Simulation summary

diamond (carbon) by AM05 -> C33 1075 GPa, C44 579 GPa, C66 579 GPa; vs observed: C44 576 GPa (diamond, single crystal, 298 K, adiabatic)
Heusler LiPd2Ge [Fm-3m] by r²SCAN+D3 -> mean atomic volume 13 Å³ per atom
cubic cesium sodium iron chloride by r²SCANh -> mean atomic volume 28 Å³ per atom; vs observed: volume 27.64 Å³/atom (300 K, diffraction)
Ba9SrTi10O30 [P4] by PBE0 (remark: of the electrons alone, at long wavelengths) -> real part of the refractive index 2.21, optical birefringence 0.109
rhombohedral antimony(III) telluride by r²SCAN+D4 (remark: without LO-TO splitting) -> highest Γ-point phonon frequency 173 cm⁻¹; vs observed: highest zone-centre phonon 166.4 cm⁻¹ (Raman)
calcite-type gallium borate [R-3c] by BEEF-vdW -> calculated direct band gap 3.74 eV
holmium orthophosphate (HoPO4) [I41/amd] by revPBE (remark: the highest of several in any direction) -> zone-centre longitudinal optic mode frequency 1124 cm⁻¹
Heusler Ru2MnSi, on the r2SCAN structure by RPA (remark: from α-Mn) -> ΔEf -0.5 eV atom⁻¹